Calculated properties

BeAg2SnSe4 (space group I-42m) | PET-MAD-S 1.6 (machine-learned potential) | volume 24.5 Å³/atom
YHCl2 (space group P63/mmc), -0.5% uniaxial strain along [1-100] | GLLB-SC | electron effective mass 1.69 m_e
fluorite-type PtAl2 (space group Fm-3m), +2% uniaxial strain along [111] | HSE06 hybrid DFT | calculated band gap 0.00 eV [observed: unstrained PtAl2 (Fm-3m): band gap = 0 eV (a metal, no gap)]
chalcopyrite CdSiAs2 (space group I-42d) | TASK | calculated band gap 1.76 eV [observed: band gap = 1.51 eV (chalcopyrite)]
tetragonal SrAgTeCl (space group P4/nmm, No. 129) | PET-OMat-S (machine-learned potential) | lowest optical phonon at the zone centre (negative if imaginary) 24.36 cm⁻¹
tetragonal TiPd2 (space group I4/mmm, No. 139), under an applied pressure of 10 GPa | WC | density of states within about 0.2 eV of the Fermi level 0.675 states/eV per atom | mean Fermi velocity 3.366 10⁵ m/s
pyrochlore In2Si2O7 | HSE06 hybrid DFT | lattice constant a 9.416 Å | density 6.330 g/cm³ | mean distance to the nearest neighbour 1.861 Å | shortest distance from In to its first shell of neighbours 2.039 Å | longest distance from In to its first shell of neighbours 2.039 Å [observed: a = 9.413 Å (powder, X-ray diffraction); In2Si2O7 (C2/m): density = 5112 kg/m³]
tetragonal Li3BiO4 (space group I-42m, No. 121) | PET-OMat-S (machine-learned potential) | lowest optical phonon at the zone centre (negative if imaginary) 192.2 cm⁻¹
triclinic Li3TaNb2Co3Al3 (space group P1, No. 1) | DFT (PBEsol) | volume 13.3 Å³/atom
Au2Ag3 (space group P2/m) | EAM (force field) | elastic Debye temperature 201.6 K
tetragonal Co4AuSn5 (space group P4/mmm, No. 123) | r2SCAN meta-GGA | density of states within about 0.2 eV of the Fermi level 0.532 states/eV per atom | spin polarisation near the Fermi level -12.09 % | largest spin moment on one atom 1.096 μB
hexagonal NbS (space group P-6m2, No. 187) | r2SCAN+rVV10+SOC | volume 15.5 Å³/atom [observed: volume = 15.55 Å³/atom (diffraction)]